Simulation summary

crystal, space group, case, functional, remark, result, expt.
(001)-oriented MnP-type platinum silicide surface, -, 6.0 Å film, PBE, -, mean nearest-neighbor separation 2.430 Å; distance between the top and bottom atomic planes of the slab 4.924 Å; separation of the closest pair of atoms 2.408 Å, -
B-type scandium oxide, "C2/m, #12", -, PBE0+D3(BJ)-ATM, -, calculated width of the largest electronic gap close to EF 5.959 eV; calculated E_LUMO − E_HOMO 5.959 eV, "Sc2O3 (bixbyite, Ia-3): band gap 6.3 eV"
(110)-oriented zinc blende indium antimonide surface, "F-43m, #216", 11.7 Å film, revPBE, doubtful: it includes the strain energy of another functional's geometry, specific surface energy 0.3 J/m^2, -
rock-salt TiN, Fm-3m, "neutral N vacancy, 32-atom cell, Ti-rich", LDA, doubtful: it includes the strain energy of another functional's geometry, formation energy -1.0 eV, -
rock-salt ScN, Fm-3m, "(001) surface, 11.3 Å film", WC, -, specific surface energy 1.3 J/m^2, -
monoclinic ordered In0.4Ga0.4Al0.2P, "Cm, #8", "neutral P antisite on the Ga site (site 1 of 2), 30-atom cell, from the pure elements", PET-OMat-S+D3(BJ) (machine-learned potential), -, formation energy 2.4 eV, -
rhombohedral Ga2NAs, "R3m, #160", -, PET-MAD-S 1.6 (machine-learned potential), -, cell volume per atom 17 Å3/atom, -
(110)-oriented B2 CoHf surface, -, 13.2 Å film, PBEsol, not the ground state, magnetic moment per atom 0.2 μB/atom, -
(100)-oriented tetragonal CrNbC surface, "P4/nmm, #129", 7.7 Å film, PBEsol, -, mean nearest-neighbor separation 2.003 Å; distance between the top and bottom atomic planes of the slab 6.229 Å; separation of the closest pair of atoms 1.901 Å, -
(11-20)-oriented hexagonal cadmium selenide surface, -, 8.6 Å film, HSE06@PBE, -, E_vac − E_CBM 4.1 eV, CdSe (P63mc): electron affinity 4.95 eV (approximate value)
(100)-oriented orthorhombic FePd3 surface, "Pmmn, #59", 6.7 Å film, MEAM (force field), doubtful: the cell isn't fully relaxed, specific surface energy 1.7 J/m^2, -
rhombohedral AgLi, "R-3m, #166", "Cu substitutional on Li, 1 in 16", PBE, -, DOS within ~0.4 eV of EF 0.333 states/eV per atom, -
CsH2PO4, P21/m, -, HSE06, -, calculated energy band gap 7.1 eV, -
MoS2, -, sheet, HSE03, -, calculated width of the largest electronic gap close to EF 2.136 eV; calculated E_LUMO − E_HOMO 2.136 eV, -
(11-20)-oriented trigonal ordered Ta0.5Nb1.5Mo surface, "P-3m1, #164", 9.1 Å film, LDA, -, calculated energy band gap 0.0 eV, -
(001)-oriented anatase hafnium oxide surface, -, 10.5 Å film, SevenNet-0 (machine-learned potential), -, specific surface energy 1.3 J/m^2, -
rhombohedral ordered K0.5Li0.5BiO3, "R32, #155", -, MACE-MPA-0 (machine-learned potential), -, highest Γ-point phonon frequency of the simulation cell 643.9 1/cm, -
trigonal NbTa2C3, "P-3m1, #164", -, r²SCAN, -, DOS within ~0.2 eV of EF 0.288 states/eV per atom, -
InGaZnO4, R3m, "Cd substituting for Ga, 1 in 4", SevenNet-l3i5 (machine-learned potential), -, substitution energy 3.4 eV, -
cubic SnZrBa2O6, "Fm-3m, #225", "N substitutional on O, 1 in 24", r²SCAN+rVV10, -, calculated width of the largest electronic gap close to EF 3.318 eV; calculated E_LUMO − E_HOMO 0.000 eV, "undoped BaZr0.5Sn0.5O3 (alloy, Pm-3m): band gap 4.2 eV (UV-vis diffuse reflectance at room temperature)"
Sn3S4Se2, -, "P substitutional on S (site 2 of 4) in a sheet, 1 in 12", HSE06, -, calculated E_LUMO − E_HOMO 0.435 eV; highest spin magnetic moment among all atomic sites 0.206 μ_B, -
(110)-oriented orthorhombic TiCs2Cl4Br2 surface, "Imm2, #44", 18.0 Å film, PBE, doubtful: it includes the strain energy of another functional's geometry, specific surface energy 0.0 J/m^2, -
cubic PtBaGe, "P2_13, #198", -, PBE, -, heat of formation -0.9 eV atom⁻¹, -
(100)-oriented monoclinic Sn4CuAu3 surface, "C2/m, #12", 10.8 Å film, LDA, -, work function Φ 4.5 eV, -